{"compound": "Zr2MnGe2", "space_group": "P4/mbm", "method": "r²SCAN", "mean atomic volume [A^3/atom]": 18.0}
{"compound": "Na2SrGeSb2(PO4)6", "space_group": "C2/m", "method": "r²SCAN", "formation energy from the elements [eV/atom]": -2.27}
{"compound": "Sc2SiO5", "space_group": "Pnnm", "method": "HSEsol", "mean atomic volume [A^3/atom]": 13.3}
{"compound": "Ag3MgAlSiO6", "space_group": "P-6c2", "method": "r²SCAN", "net spin moment [μ_B/atom]": 0.00}
{"compound": "Ba4Sb2Te", "space_group": "Cc", "method": "HSE06", "computed electronic band gap [eV]": 1.55}
{"compound": "alpha-SnO", "space_group": "P4/nmm", "method": "HSE06", "computed Eg (direct) [eV]": 2.58, "observed": "smallest direct gap = 2.27 eV"}
{"compound": "BiZnO3", "space_group": "R3", "method": "HSE06", "computed electronic band gap [eV]": 1.47}
{"compound": "Th2Te3F2", "space_group": "R3m", "method": "r²SCAN", "computed Eg (direct) [eV]": 1.22}
{"compound": "Er3NiRhSi4 (0001) surface", "space_group": "P-6", "system": "NM calculation", "method": "r2SCAN+rVV10", "E_surf [J/m2]": 2.02}
{"compound": "Ta2O5", "space_group": "I-4", "method": "HSE06", "computed Eg (direct) [eV]": 4.51, "D_calc [g/cm³]": 7.67, "decomposition energy ΔEd (compound minus competing phases) [meV/atom]": -120, "observed": "Ta2O5 (Amm2): band gap = 4.0 eV (powder, diffuse reflectance); Ta2O5 (phase not stated): density = 8.2 g/cm³ (printed as specific gravity)"}
{"compound": "Ba2Nd2Cd2H", "space_group": "I-4", "method": "GGA-PBEsol", "remark": "4f moments left out", "net spin moment [μ_B/atom]": 0.00}
{"compound": "Nb5Sb4", "space_group": "I4/m", "method": "r²SCAN", "B0 [GPa]": 100}